DFT results

trigonal Li$_2$PbSiO$_4$ (P3$_1$21) / MACE-MPA-0 (machine-learned potential) / cell volume per atom: 12.1 Å³ per atom
fcc nickel / rSCAN / cell volume per atom: 10.5 Å³ per atom; vs observed: volume 10.94 Å³/atom (diffraction)
NiAs-type MoN (P63/mmc) / PET-OMat-S (machine-learned potential) / cell volume per atom: 10.0 Å³ per atom; vs observed: MoN (P63mc): volume 10.01 Å³/atom (diffraction)
rhombohedral barium metatitanate, +1.6% biaxial strain in the (0001) plane / optB86b-vdW+U (remark: doubtful) / cell volume per atom: 13.4 Å³ per atom; vs observed: unstrained BaTiO3 (R3m): volume 12.84 Å³/atom (diffraction)
HgGeO3 (R32), (0001) biaxial strain, ε = -3% / WC / cell volume per atom: 11.5 Å³ per atom
monoclinic BST 50/50 (Cm) / rigid-ion Morse (force field) (remark: doubtful) / cell volume per atom: 12.4 Å³ per atom
Ag2InGaS4 (Ama2) / DFT-PBE / cell volume per atom: 23.9 Å³ per atom
Li2AlGa2As (P3m1) / DFT-PBEsol / cell volume per atom: 17.6 Å³ per atom
cubic perovskite PbSnO3 (Pm-3m), at 7.5 GPa / DFT-PBEsol / cell volume per atom: 12.9 Å³ per atom; vs observed: PbSnO3 (Fd-3m) at ambient pressure: volume 15.39 Å³/atom (diffraction)
Nb2V2CN3 (Imm2) / DFT-PBEsol / cell volume per atom: 9.7 Å³ per atom
tetragonal Co$_2$Tc$_2$O$_7$ (I4$_1$/amd) / PBE+U / cell volume per atom: 11.3 Å³ per atom
MoSSe (P-6m2), P-6m2 order with 30% unlike pairs / PET-OMAD-S+D3(BJ) (machine-learned potential) / cell volume per atom: 17.4 Å³ per atom
hexagonal yttrium sesquioxide (P-3m1) / DFT-PBE / cell volume per atom: 13.8 Å³ per atom; vs observed: Y2O3 (Ia-3): volume 14.90 Å³/atom (295 K, diffraction)
rhombohedral In$_3$GaN$_4$ (R3m) / GFN1-xTB (tight binding) / cell volume per atom: 16.1 Å³ per atom
orthorhombic BaCaTi$_2$O$_6$ (Imm2), -1% uniaxial strain along [100] / SevenNet-0 (machine-learned potential) / cell volume per atom: 12.8 Å³ per atom
rock salt rubidium hydride, +1.5% biaxial strain in the (001) plane / DFT-PBEsol / cell volume per atom: 26.5 Å³ per atom; vs observed: unstrained RbH (Fm-3m): volume 27.35 Å³/atom (298 K, diffraction)
trigonal Au$_5$CuSn$_6$ (P-3m1) / DFT (LDA) / cell volume per atom: 21.3 Å³ per atom
orthorhombic Al$_3$As$_2$Sb (Imm2), +1.6% uniaxial strain along [100] / DFT (LDA) / cell volume per atom: 24.4 Å³ per atom
Cu3Bi3Sn2 (P4mm) / PET-OMAD-S (machine-learned potential) / cell volume per atom: 21.8 Å³ per atom
trigonal Hf$_2$ZrMoN$_4$ (P3m1), +1% biaxial strain in the (0001) plane / PET-OMat-S (machine-learned potential) / cell volume per atom: 11.9 Å³ per atom
trigonal Ga$_6$P$_5$As (P3m1) / DFT-PBE / cell volume per atom: 21.4 Å³ per atom
alpha-MnAs (P63/mmc) / DFT-PBE / cell volume per atom: 16.0 Å³ per atom; vs observed: MnAs (Pnma): volume 16.73 Å³/atom (diffraction)
rhombohedral Sn$_7$C$_3$Ge$_4$ (R3m) / PET-MAD-S 1.6 (machine-learned potential) / cell volume per atom: 22.9 Å³ per atom
Pt4RuMoSi6 (Pm) / PET-OMat-S (machine-learned potential) / cell volume per atom: 14.8 Å³ per atom